First-principles data

Q: What does DFT-PBEsol give for tetragonal CeRuPO in P4/nmm?
A: The lattice parameter a is 3.971 Å, the c-axis lattice parameter is 7.861 Å, the crystal density is 7.720 g/cc, the average nearest-neighbor distance is 2.313 Å and the separation of the closest pair of atoms is 2.307 Å.
Experiment gives it a = 4.028, c = 8.256 Å (tetragonal ZrCuSiAs type, powder X-ray diffraction).

Task: estimate the DFT-PBE result for Fe$_\text{Ga}$ in zincblende GaAs in F$\bar{4}$3m (site fraction 1/27).
Answer: lattice parameter a 5.761 Å, avg. dopant–NN distance (4 neighbors) 2.420 Å and change in cell volume per atom -0.305 %

Task: estimate the TASK result for MgZnGa4O8 in F-43m.
Answer: conduction-band effective mass 0.31 m_0

Task: estimate the PBE+D3(BJ) result for trigonal BaSr$_{2}$Sn$_{3}$O$_{9}$ in P$\bar{3}$m1.
Answer: hole effective mass m$_{h}$* harmonically averaged over directions 1.026 m_0

Q: What does DFT-r2SCAN give for a neutral Li-on-Pd antisite in LiPd2Sb in Fm-3m (32-atom cell, from the pure elements) (remark: doubtful: it includes the strain energy of another functional's geometry)?
A: The E$_{form}$ is -0.22 eV.

Task: estimate the PET-MAD-S 1.6 (machine-learned potential) result for monoclinic Zr$_{4}$CN$_{3}$ in P2/m.
Answer: V/N 12.3 A^3/atom

Task: estimate the DFT-r2SCAN result for a neutral H interstitial in cubic Laves phase LuAl2 in Fd-3m (24-atom cell).
Answer: mean density of states in a window of roughly ±0.4 eV centred on E$_{F}$ 0.417 states/eV per atom

Task: estimate the DFT-PBEsol result for orthorhombic Ti$_{2}$CoAl$_{3}$ in Pmm2.
Answer: formation energy from the elements -0.39 eV per atom

Q: What does PBE+D3(BJ) give for V$_\text{B}^{0}$ in cristobalite-like BPO$_{4}$ (supercell of 48 atoms)?
A: The net magnetic moment of the simulation cell (spin only) is 3 μB and the maximum atom-resolved spin moment is 0.488 μB.

Task: estimate the revPBE+D3(BJ) result for the (010) facet of orthorhombic ordered Mg$_{0.5}$Zn$_{0.5}$O in Pmc2$_{1}$ (5.6 Å thick film).
Answer: ionization potential 5.30 eV

Q: What does r2SCAN+D4 give for Sb4SSeTe4 in Pm?
A: The hole effective mass m$_{h}$* harmonically averaged over directions is 0.112 m_0.

Task: estimate the DFT-PBEsol result for the (010) facet of orthorhombic Ta$_{5}$NbC$_{3}$N$_{3}$ in Amm2 (13.6 Å thick film).
Answer: workfunction 4.54 eV